First-principles data

H4PbNCl3 (space group No. 146) (+2.25% shear strain between [1-100] and [0001]) was studied in HSE06+BSE, where its n(589 nm) with excitonic effects equals 2.264.
Within PBEsol, Ba3As2 (space group No. 164) is found to have a single-crystal elastic constant C44 of 19.13 GPa, a Poisson's ratio (Voigt–Reuss–Hill average) of 0.305, a vL (polycrystal) of 3.232 km/s, a transverse wave speed cT in a polycrystalline solid of 1.711 km/s and a θD from elastic constants of 171.9 K.
CrCaO4 (space group No. 141) (at 2.5 GPa) was studied in PET-OMAD-S (machine-learned potential), where its arithmetic mean of the Voigt and Reuss shear moduli equals 31.46 GPa, its E_VRH equals 84.46 GPa, its single-crystal elastic constant C11 equals 166.8 GPa, its single-crystal elastic constant C12 equals 32.32 GPa, its single-crystal elastic constant C13 equals 53.38 GPa and its single-crystal elastic constant C33 equals 200.2 GPa.
BeGeN2 (space group I-42d) was studied in PET-OMat-S (machine-learned potential) (remark: without LO-TO splitting), where its highest optical phonon frequency at Γ equals 741 1/cm.
Within r2SCAN+D3(BJ)-ATM, Lu2Hf2O7 (space group C2/m) (remark: without LO-TO splitting) is found to have a highest optical phonon frequency at Γ of 885 1/cm.
AlB2Sb3 (space group No. 156) was studied in r²SCAN, where its mean atomic volume equals 21.7 Å3/atom.
CuMgBa (space group No. 187) was studied in LDA, where its mean atomic volume equals 27.8 Å3/atom.
trigonal BaSi2 (space group No. 164) (-0.8% uniaxial strain along [11-20]) was studied in rMS-RPBEl, where its density of states within about 0.2 eV of the Fermi energy equals 0.271 states/eV per atom, its average electron speed at the Fermi level equals 5.626 10⁵ m/s, its strain energy Es equals 0.486 meV/atom and its uniaxial stress (tension positive) equals -0.762 GPa.
Within PBEsol, SnPb2SiAs4 (space group No. 82) (on the lattice of Cd2SnSiAs4) is found to have a softest optical mode frequency at q = 0 (negative if unstable) of -61.25 1/cm.
MgMoN2 (space group P63/mmc) (+1.6% biaxial strain in the (11-20) plane) was studied in PET-OMat-S (machine-learned potential), where its mean atomic volume equals 10.1 Å3/atom. Experiment gives unstrained MgMoN2 (P63/mmc) a volume of 9.68 Å³/atom (298 K, diffraction).
Zn3PdN (space group No. 221) was studied in r2SCAN+rVV10, where its mean atomic volume equals 13.1 Å3/atom.
CdLi2Br4 (space group No. 111) was studied in PBEsol, where its E_form equals -1.35 eV per atom.